Computed values

We ran PET-OMAD-S+D3(BJ) (machine-learned potential) on SnBrI3 (P21) (at 3 GPa) and found that its mean atomic volume is 32.3 Å³ per atom.

When Ti2MoPt (Fm-3m) is calculated with LAK, the mean atomic volume is 15.9 Å³ per atom.

We ran HSEsol on IrPt (Pmma) and found that its lowest ω_opt(Γ) (< 0 if imaginary) is -29.06 1/cm.

When Rb2LuAgCl6 (Fm-3m) is calculated with HSE06, the calculated energy band gap is 5.06 eV.

When TiMo2Ru3 (P4/mmm) (on the lattice of TiTa2Ru3) is calculated with MS-PBEl, the density of states N(E) averaged over approximately EF ± 0.2 eV is 1.151 states/eV per atom.

In the lab, SrTl (Pm-3m) shows a volume of 32.58 Å³/atom (diffraction). We ran LDA on SrTl (Pm-3m) and found that its mean atomic volume is 30.9 Å³ per atom.

When AgCu2AsTe4 (I-42m) is calculated with LDA, the density of states N(E) averaged over approximately EF ± 0.2 eV is 0.295 states/eV per atom.

We ran HSE06+D3(BJ) on SnPtS3Se (Cm) (+2% uniaxial strain along [001]) and found that its calculated Eg (direct) is 1.806 eV, its strain energy per atom is 3.554 meV/atom and its axial stress under uniaxial loading (tensile positive) is 2.810 GPa.

When ordered Ge0.375Si0.625 (R3m) is calculated with r2SCAN+rVV10 (remark: doubtful: it includes the strain energy of another functional's geometry), the formation energy from the elements is 0.01 eV/atom.

When Nb2TaMo3 (P4mm) is calculated with HSE06, the formation energy from the elements is -0.14 eV/atom.

When MgAlPSe (R3m) is calculated with TPSS, the harmonic mean of the directional hole effective masses is 0.400 m₀.

We ran r2SCAN on Ga2AlNP2 (Imm2) (-2% biaxial strain in the (001) plane) and found that its distance from nitrogen to the furthest atom in its first coordination sphere is 2.082 Å and its strain perpendicular to the (001) plane is 2.085 %.

When InGa3TeSe2S (Cm) is calculated with DD-PBE0, the calculated energy band gap is 1.57 eV.

When wurtzite SiGe (P63mc) (+2.4% biaxial strain in the (0001) plane, other dimensions held) is calculated with PET-OMat-S (machine-learned potential), the strain energy per atom is 14.09 meV/atom and the avg. in-plane stress (+ = tension) is 4.057 GPa.

Experiment gives unstrained TaV2 (Fd-3m) a volume of 15.29 Å³/atom (diffraction). We ran SCAN+rVV10 on C15 Laves phase TaV2 (+1.6% biaxial strain in the (111) plane) and found that its mean atomic volume is 14.8 Å³ per atom.

When CaMgTe2 (R-3m) (-1.2% biaxial strain in the (0001) plane) is calculated with MACE-MPA-0 (machine-learned potential), the strain energy per atom is 2.271 meV/atom and the avg. in-plane stress (+ = tension) is -1.044 GPa.

We ran r2SCAN on Ru2Co2Ni (P2/m) (-3% biaxial strain in the (001) plane) and found that its magnetic moment is 0.89 μ_B/atom.

We ran PBEsol on ordered Be2Zr0.5Ti0.5 (Immm) and found that its formation energy from the elements is -0.13 eV/atom.

When LaBiGa2O6 (R3) is calculated with PBEsol, the elastic stiffness coefficient c13 is 81.34 GPa, the elastic stiffness coefficient c33 is 232.9 GPa, the elastic stiffness coefficient c44 is 69.55 GPa, the Poisson's ratio (Voigt–Reuss–Hill average) is 0.292, the speed of sound (longitudinal, polycrystalline) is 5.526 km s⁻¹ and the polycrystalline transverse sound velocity is 2.993 km s⁻¹.

We ran PBEsol on MgPb2SnTe4 (C2/m) (remark: without LO-TO splitting) and found that its highest-frequency Γ mode without LO–TO splitting is 178 1/cm.

When BaMgCu (P4/nmm) is calculated with HSE06 (remark: without LO-TO splitting), the highest-frequency Γ mode without LO–TO splitting is 231 1/cm.

When Pb4CdSTe4 (R-3m) is calculated with CAM-B3LYP, the calculated energy band gap is 3.03 eV.

We ran B3LYP on ScInAl2N4 (R3m) and found that its calculated energy band gap is 3.14 eV.

When V2Co (Fmmm) is calculated with PET-OMat-S (machine-learned potential) (remark: doubtful: it relaxed to a cell whose proportions differ from the given one's by over 8%), the mean atomic volume is 12.3 Å³ per atom.